First-principles data

SbS2H (R3m, No. 160) / HSE12s+SOC / N(E) within ~0.2 eV of E_F: 0.558 states/eV per atom / mean Fermi velocity ⟨v_F⟩: 4.798 10⁵ m/s
Hf2VS2Se4 (P-3m1, No. 164), uniaxial strain ε = -1.6% along [0001] / r2SCAN+D3(BJ) / average transverse strain: 0.140 %
CrN (I4/mmm, No. 139), uniaxial strain ε = -2% along [100] / GGA-PBEsol / lattice parameter c: 4.064 angstrom / density: 6.550 g/cm³ / mean NN distance: 2.030 angstrom / shortest Cr–X distance (X in the first shell): 2.030 angstrom / maximum first-shell bond length around chromium: 2.032 angstrom / average transverse strain: 0.575 % [experimental value: unstrained CrN (B1, Fm-3m): density = 6.1 g/cm³ (X-ray density)]
KZrCl3 (P6_3/mmc, No. 194) / PET-OMat-S (machine-learned potential) / E_form: -1.80 eV atom⁻¹
MgIn2SiN4 (I-42m, No. 121), +2.4% biaxial strain parallel to (001), zero out-of-plane strain / HSE12 / calculated E_gap: 2.55 eV
B2 TiAu / MS0 / volume: 17.0 Å3/atom [experimental value: volume = 17.23 Å³/atom (diffraction)]
C14H8S2 (P2_1/c, No. 14) / rVV10 / E_form: -0.05 eV atom⁻¹
COS (R3m, No. 160) / MACE-MPA-0+D3(BJ) (machine-learned potential) / C44: 1.92 GPa / Poisson's ratio from the Hill-averaged bulk and shear moduli: 0.336
Pt4In (Imma) / r2SCAN+rVV10 (remark: doubtful) / N(E) within ~0.2 eV of E_F: 0.546 states/eV per atom
La4BiSbSe2 (P2/m, No. 10) / GGA-PBEsol / lowest zone-centre optic mode frequency (negative when imaginary): 58.73 cm^-1
Mn2Fe5Pt3 (P2/m, No. 10) / optPBE-vdW / N(E) within ~0.2 eV of E_F: 0.865 states/eV per atom / degree of spin polarisation around E_F: -28.22 % / maximum spin magnetic moment on a single atom: 3.175 μB
MoVS3Se (Pm, No. 6) / rVV10 / E_form: -0.79 eV atom⁻¹
ZrW2TaC4 (C2/m) / RPA@r2SCAN (remark: doubtful: the cell's symmetry or starting geometry may have kept it from a lower structure) / E_form: -0.39 eV atom⁻¹
CsCl-type CoSi / DFT-LDA (remark: doubtful: the cell is unstable against strain in DFT) / bulk modulus: 242 GPa [experimental value: CoSi (P213): bulk modulus = 207 GPa]
Pb3Sc2O6 (I4/mmm, No. 139) / r²SCAN / volume: 15.5 Å3/atom
SrZrO3 (R-3c, No. 167) / MACE-MPA-0 (machine-learned potential) / E_form: -3.40 eV atom⁻¹ [experimental value: SrZrO3 (Pnma): formation enthalpy = -1767.3 kJ/mol (298 K)]
γ-TiCu (P4/nmm, No. 129) / GGA-PBEsol / volume: 13.8 Å3/atom [experimental value: volume = 14.22 Å³/atom (diffraction)]
FeB-type MnB (Pnma, No. 62), spiral order, spins rotating in 90° steps / DFT-LDA / net spin moment: 0.00 Bohr magnetons per atom [experimental value: MnB (Pnma): saturation moment per atom = 0.96 μB (0 K)]
Ag2S3 (Immm, No. 71) / r²SCAN / density: 5.349 g/cm³ / mean NN distance: 2.497 angstrom / a-axis length: 2.803 angstrom / unit-cell parameter b: 8.216 angstrom / lattice parameter c: 8.411 angstrom / mean first-shell distance ⟨R⟩ for the S site: 2.598 angstrom
ZrPt6Ag (P4/mmm), -2.4% biaxial strain in the (001) plane / GGA-PBEsol / calculated E_gap: 0.00 eV
CsCuF6 (R-3, No. 148), (10-10) biaxial strain, ε = +1.5% / HSE / calculated minimum direct band gap: 2.966 eV / E_strain: 0.648 meV/atom / avg. in-plane stress (+ = tension): 0.391 GPa
Ba2Mo2NO5 (P4/mmm, No. 123) / DFT-LDA (remark: doubtful: it includes the strain energy of another functional's geometry) / E_form: -2.63 eV atom⁻¹
BaHg4Sb2 (C2/m, No. 12) / MACE-MPA-0 (machine-learned potential) / volume: 30.9 Å3/atom
Ca2BiNbO6 (C2/m, No. 12) / r²SCAN / electron effective mass: 0.50 mₑ
Nb8AlCo3Mo4 (Pm-3m) / TPSS / net spin moment: 0.18 Bohr magnetons per atom
NiAs-type MgTe / r²SCAN / electron effective mass: 0.29 mₑ
CoRu2Al2 (Imm2, No. 44) / r²SCAN / volume: 13.0 Å3/atom
HgSnSeTe (R3m) / DFT-LDA (remark: doubtful: it includes the strain energy of another functional's geometry) / E_form: -0.23 eV atom⁻¹
NbMoB (Cmcm, No. 63) / GGA-PBEsol / E_form: -0.56 eV atom⁻¹
V2Rh3 (I4/mmm) / r²SCAN / density: 10.05 g/cm³ / mean NN distance: 2.582 angstrom / a-axis length: 2.742 angstrom / lattice parameter c: 18.05 angstrom / average distance from the Rh site to its 12 nearest neighbors: 2.700 angstrom
W2Mo2CrN5 (P3m1), P3m1 order with 14% unlike pairs / r²SCAN / N(E) within ~0.4 eV of E_F: 0.653 states/eV per atom / configurational energy relative to the ordered P3m1 structure containing 9% unlike pairs: 4.886 meV/atom
PtPdPb4 (P4/mmm, No. 123) / TM / N(E) within ~0.2 eV of E_F: 0.541 states/eV per atom